Volume: calculated and measured

Cs2NaYCl6 (Fm-3m)
- calculated, HSE06 hybrid DFT: 31.78 Å³/atom
- calculated, SevenNet-0 (machine-learned potential): 32.52 Å³/atom
- calculated, DFT (PBEsol): 30.24 Å³/atom
- calculated, DFT (PBE): 32.36 Å³/atom
- calculated, r2SCAN meta-GGA: 30.92 Å³/atom
- calculated, PBE0: 31.81 Å³/atom
- calculated, DFT-LDA: 28.03 Å³/atom
- calculated, optB88-vdW: 30.47 Å³/atom
- expt.: 30.97 Å³/atom (diffraction)

Cs2Mn3S4 (Ibam)
- calculated, HSE06 hybrid DFT: 27.5 Å³/atom
- calculated, r2SCAN meta-GGA: 26.52 Å³/atom
- calculated, DFT (PBE): 25.91 Å³/atom
- calculated, r²SCAN+rVV10: 25.76 Å³/atom
- calculated, r²SCAN+U: 27.4 Å³/atom
- expt.: 26.86 Å³/atom (diffraction)

ScOBr (Pmmn)
- calculated, SevenNet-l3i5+D3(BJ) (machine-learned potential): 20.28 Å³/atom
- calculated, r²SCAN+rVV10+SOC: 20.14 Å³/atom
- calculated, DFT (PBE): 23.19 Å³/atom
- calculated, HSE06+D3: 19.6 Å³/atom
- calculated, r2SCAN meta-GGA: 20.93 Å³/atom
- calculated, DFT-LDA: 19.04 Å³/atom
- calculated, optB86b-vdW: 20.27 Å³/atom
- calculated, r²SCAN+rVV10: 20.14 Å³/atom
- expt.: 20.36 Å³/atom (293 K, diffraction)

A-site-ordered perovskite AgCu3V4O12
- calculated, r2SCAN meta-GGA: 9.53 Å³/atom
- calculated, PET-MAD-S 1.6 (machine-learned potential): 9.464 Å³/atom
- calculated, r²SCAN+U: 9.61 Å³/atom
- calculated, DFT (PBEsol): 9.417 Å³/atom
- calculated, DFT (PBE): 9.76 Å³/atom
- expt.: 9.64 Å³/atom (300 K, diffraction)

GdAl2Si2 (P-3m1)
- calculated, r2SCAN meta-GGA: 20.26 Å³/atom
- calculated, SevenNet-l3i5 (machine-learned potential): 20.36 Å³/atom
- calculated, DFT (PBEsol): 19.81 Å³/atom
- calculated, DFT (PBE): 20.41 Å³/atom
- expt.: 20.26 Å³/atom (diffraction)

Rb3Sb2Br9 (P-3m1)
- calculated, DFT (PBEsol): 35.71 Å³/atom
- calculated, r²SCAN0: 36.99 Å³/atom
- calculated, BLYP: 42.99 Å³/atom
- calculated, MS2: 37.18 Å³/atom
- calculated, DFT (PBE): 39.23 Å³/atom
- calculated, r2SCAN meta-GGA: 37.16 Å³/atom
- calculated, HSE06 hybrid DFT: 38.42 Å³/atom
- calculated, PBE0: 38.47 Å³/atom
- expt.: 37.89 Å³/atom (diffraction)

C8H24Br3N4O4Pd (C2)
- calculated, r²SCAN+rVV10: 9.32 Å³/atom
- expt.: 9.51 Å³/atom (223 K, diffraction)
- expt.: 9.43 Å³/atom (123 K, diffraction)
- expt.: 9.53 Å³/atom (273 K, diffraction)
- expt.: 9.43 Å³/atom (93 K, diffraction)

PbCl4 (C2/c)
- calculated, HSE06+D3(BJ): 30.22 Å³/atom
- calculated, r²SCAN+rVV10: 29.48 Å³/atom
- calculated, LDA+SOC: 26.67 Å³/atom
- calculated, PBEsol+D3(BJ): 26.89 Å³/atom
- calculated, r²SCAN+D3(BJ): 30.38 Å³/atom
- calculated, MACE-MPA-0+D3(BJ) (machine-learned potential): 30.32 Å³/atom
- calculated, rVV10: 29.14 Å³/atom
- expt.: 30.40 Å³/atom (150 K, diffraction)

ilmenite LiNbO3
- calculated, PET-OMat-S (machine-learned potential): 11.62 Å³/atom
- calculated, DFT (PBEsol): 11.02 Å³/atom
- calculated, r²SCANh: 11.06 Å³/atom
- calculated, r2SCAN meta-GGA: 11.14 Å³/atom
- calculated, r²SCAN+D3(BJ)-ATM: 11 Å³/atom
- calculated, DFT (PBE): 11.45 Å³/atom
- calculated, DFT-LDA: 10.6 Å³/atom
- calculated, HSE06 hybrid DFT: 11.15 Å³/atom
- expt.: 11.26 Å³/atom (diffraction)

Na2ZnSi2O6 (C2/c)
- calculated, r2SCAN meta-GGA: 13.14 Å³/atom
- expt.: 12.91 Å³/atom (293 K, diffraction)

C5H6FN3O3 (P21/m)
- calculated, r²SCAN+rVV10: 9.22 Å³/atom
- expt.: 9.76 Å³/atom (150 K, diffraction)

olivine-type Li2ZnCl4
- calculated, r²SCAN+rVV10: 19.85 Å³/atom
- calculated, r2SCAN meta-GGA: 20.4 Å³/atom
- expt.: 20.68 Å³/atom (diffraction)

Ba2YInTe5 (Cmc21)
- calculated, DFT-LDA: 33.74 Å³/atom
- calculated, r²SCAN+rVV10: 36.23 Å³/atom
- calculated, r2SCAN meta-GGA: 37.19 Å³/atom
- calculated, DFT (PBEsol): 34.92 Å³/atom
- calculated, PBE0: 36.91 Å³/atom
- calculated, RPBE: 39.4 Å³/atom
- calculated, r²SCAN+D4: 36.61 Å³/atom
- calculated, DFT (PBE): 37.32 Å³/atom
- expt.: 35.49 Å³/atom (153 K, diffraction)

C6H2O2Cl4·3H2O (P-1)
- calculated, r²SCAN+rVV10: 11.1 Å³/atom
- expt.: 11.63 Å³/atom (115 K, diffraction)

YAlSi (Cmcm)
- calculated, a learned potential, on a structure that the potential relaxed and DFT didn't, by a learned potential, on a structure that it relaxed and DFT didn't: 20.59 Å³/atom
- expt.: 19.57 Å³/atom (diffraction)

C6H11ClNO2Rh (P-1)
- calculated, r²SCAN+rVV10: 10.42 Å³/atom
- expt.: 11.19 Å³/atom (180 K, diffraction)